DFT results

| Crystal | Space group | Case | Functional | Atomic volume [Å^3/atom] | experimental value |
|---|---|---|---|---|---|
| Y3Sc2Al5B20 | C2/m | - | r2SCAN meta-GGA | 9.9 | - |
| Bi2AlTe2BrCl4 | C2/c | - | r2SCAN+D4 | 30.3 | volume = 29.36 Å³/atom (100 K, diffraction) |
| Li7Zn13 | R3 | no spin | r2SCAN meta-GGA | 13.7 | - |
| Pd3In7 | Im-3m | - | DFT (PBE) | 22.2 | - |
| Mg2Ni3O8 | R-3m | spin-paired calculation | r2SCAN+U | 9.7 | - |
| NaCuO2 (sodium cuprate(III)) | C2/m | - | r2SCANh | 11.2 | volume = 11.44 Å³/atom (diffraction) |
| W4Ga | R-3m | - | r2SCAN meta-GGA | 15.6 | - |
| GaTa(BO3)2 | R-3 | - | r2SCAN meta-GGA | 12.3 | - |